First-principles data

When pyrochlore Pb2Ta2O7 [Fd-3m] (pressurized to 6 GPa) is calculated with r2SCAN, the directionally averaged hole effective mass (harmonic mean) is 2.085 m_e.
We ran PW91 on La1 O2 Se1 Ti1 [P4/mmm] and found that its V/N is 16.6 A^3/atom.
When a two-dimensional structure of Nb1 S2 is calculated with revPBE, the electron work function is 6.00 eV.
Measurements on unstrained As1 La1 Te1 (Pnma) find a volume of 28.05 Å³/atom (153 K, diffraction). We ran PET-OMat-S (machine-learned potential) on As1 La1 Te1 [Pnma] (biaxially strained by +2.4% in the (001) plane) and found that its V/N is 29.8 A^3/atom.
When HfZrTi2O8 [P2] is calculated with PBE, the V/N is 13.0 A^3/atom.
We ran PBEsol on NiCuAl [F-43m] and found that its frequency of the lowest Γ-point optical mode (negative values denote imaginary frequencies) is 204.4 cm-1.
When GaB3N2P2 [Cm] is calculated with r2SCAN+D3(BJ), the mean density of states in a window of roughly ±0.2 eV centred on EF is 0.149 states/eV per atom.
We ran PBE+D3(BJ) on HfTe2 [P-3m1] (+2.4% biaxial strain in the (0001) plane) and found that its mean density of states in a window of roughly ±0.2 eV centred on EF is 0.256 states/eV per atom, its mean carrier speed at the Fermi energy is 4.362 10⁵ m/s, its strain-induced change in total energy is 8.377 meV/atom and its half-trace of the in-plane stress tensor (compression negative) is 1.902 GPa.